[r2SCAN+rVV10] Cs3Al4Rh2F21 in C2221: formation energy = -3.2 eV per atom
[PBE] Os8IrCu in R3m: formation energy = 0.0 eV per atom
[r2SCAN] K2CdGe in Cmcm: formation energy = -0.2 eV per atom
[r2SCAN] KRh3PbS2 in R-3m: formation energy = -0.4 eV per atom
[r2SCAN+rVV10] CsRb2Au3Bi2 in P63/mmc: formation energy = -0.4 eV per atom
[PBEsol] Zr3Al3C5 in P-6m2: formation energy = -0.6 eV per atom
[r2SCAN] LiZnP in F-43m: formation energy = -0.5 eV per atom
[r2SCAN] TcNi6Ga in P4/mmm: formation energy = -0.1 eV per atom
[HSEsol] Y4Ge2BrCl3 in P3m1: formation energy = -1.6 eV per atom
[PBE] K3Ba2CaBi3 in Imm2: formation energy = -0.7 eV per atom
[PBEsol] Li2GeO3 in Cmc21: formation energy = -2.0 eV per atom
[PBE] Mn3B2 in P4/mbm: formation energy = -0.4 eV per atom
[r2SCAN+U+rVV10] Tl2VBr5 in Cmcm: formation energy = -1.0 eV per atom
[r2SCAN] CoRh in P4/mmm: formation energy = 0.0 eV per atom
[HSEsol] NaAgTe in P4/nmm: formation energy = -0.7 eV per atom
[rev-vdW-DF2] demicheleite-(I) (BiSI): formation energy = -0.4 eV per atom; vs measured: formation enthalpy -121.2 kJ/mol (powder, 298 K, EMF with an ionic-liquid electrolyte)
[PBE] Ta5ReB4 in P4/m: formation energy = -0.7 eV per atom
[r2SCAN+U] CoI2 in I-43m: formation energy = -0.3 eV per atom; vs measured: CoI2 (P-3m1): formation enthalpy -22.2 kcal/mol (298 K)
[PBEsol] TlSnS2 in P-3m1: formation energy = -0.4 eV per atom
[r2SCAN] Ti3Os in Pm-3n: formation energy = -0.3 eV per atom
[PBE] PaO2 in Fm-3m: formation energy = -3.6 eV per atom
[r2SCAN] LiInSn in P63mc: formation energy = -0.3 eV per atom
[r2SCAN+U] MnCl2 in P42/mnm: formation energy = -1.6 eV per atom; vs measured: MnCl2 (R-3m): formation enthalpy -488.8 kJ/mol, or -1.689 eV/atom (298 K)
[r2SCAN] Li5Mn4N6 in Cm: formation energy = -0.6 eV per atom
[r2SCAN] BeCO3 in P4122: formation energy = -2.1 eV per atom; vs measured: BeCO3 (phase not stated): formation enthalpy -1025.1 kJ/mol (298.15 K)
[r2SCAN+rVV10] HgMn3Te4 in I-42m: formation energy = -0.4 eV per atom
[r2SCAN] KOsO2Cl2 in C2221: formation energy = -1.2 eV per atom
[r2SCAN] TaRe in Pm-3m, no spin: formation energy = -0.5 eV per atom
[r2SCAN] NaNi2O4 in P21/m: formation energy = -1.3 eV per atom
[r2SCAN+rVV10] Ag2AuCl4 in Cmmm: formation energy = -0.5 eV per atom
[r2SCAN] TlW2ReTe3 in P21/m, no spin: formation energy = -0.1 eV per atom
[r2SCAN] Th3P4-type La3Se4, no spin: formation energy = -2.3 eV per atom; vs measured: La3Se4 (I-43d): formation enthalpy -1.984 eV/atom (298 K)